Calculated properties

According to GGA-PBEsol, the (11-20) surface of Nb2CN in P-6m2 (4.5 Å film) has a density of states within about 0.2 eV of the Fermi energy of 0.737 states/eV per atom. According to GGA-PBEsol, the scheelite-type rubidium pertechnetate(001) surface in I41/a (6.5 Å film) has a surface energy γ of 0.13 J m⁻². In experiments on YNi (Pnma), a = 7.12 Å (single crystal, single-crystal rotation and Weissenberg X-ray photographs, on the paper's own axes). At the GGA-PBE level, FeB-type YNi shows a cell length a of 7.155 Å, a b-axis length of 4.124 Å, a cell parameter along the c axis of 5.492 Å, a density of 6.050 g/cm³, an average nearest-neighbor distance of 2.702 Å and a separation of the closest pair of atoms of 2.520 Å. According to r²SCAN, the V_In× defect in B1 indium nitride (32-atom cell, N-rich) (remark: doubtful: it includes the strain energy of another functional's geometry) has a formation energy of 4.64 eV. At the r2SCAN+D4 level, AgTeSe2 in I4/mmm shows a formation energy from the elements of -0.01 eV/atom. In the lab, ZnS (phase not stated) shows a formation enthalpy of -202.9 kJ/mol (298 K). At the GGA-PBEsol level, wurtzite ZnS in P63mc shows a formation energy from the elements of -0.83 eV/atom. When Pt (Fm-3m) is measured, the shear modulus is 60.9 GPa (annealed), the Young's modulus is 172 GPa (in tension), the C11 is 346.7 GPa (cubic, single crystal), the C12 is 251 GPa (cubic, single crystal, 298 K) and the C44 is 76.5 GPa (fcc). According to GGA-PBEsol, fcc platinum has a G_H of 65.27 GPa, a Young's modulus (Voigt–Reuss–Hill average) of 182.1 GPa, an elastic tensor component C11 of 358.8 GPa, an elastic tensor component C12 of 253.3 GPa and an elastic tensor component C44 of 75.25 GPa. According to GGA-PBE, a neutral O vacancy (3-fold site) in Na2NbSbO6 in R3 (40-atom cell) has a maximum host-atom displacement of 0.525 Å. At the MACE-MPA-0 (machine-learned potential) level, HfTiTa2O8 in I4/mmm shows a formation energy from the elements of -2.98 eV/atom. According to GGA-PBEsol, AgCuAu3Sn3 in Pm has a density of states within about 0.4 eV of the Fermi energy of 0.411 states/eV per atom. At the optB88-vdW level, the V_Nb× defect in niobium phosphide in I41md (36-atom cell) shows a computed energy gap between occupied and unoccupied states of 0.000 eV. At the RPBE level, Sn6Ge8Si5C in Pm (remark: doubtful: it includes the strain energy of another functional's geometry) shows an enthalpy of mixing ΔH_mix from the R3m end members Sn3Ge4Si3 and Sn3Ge4C3 of 8.586 meV per atom.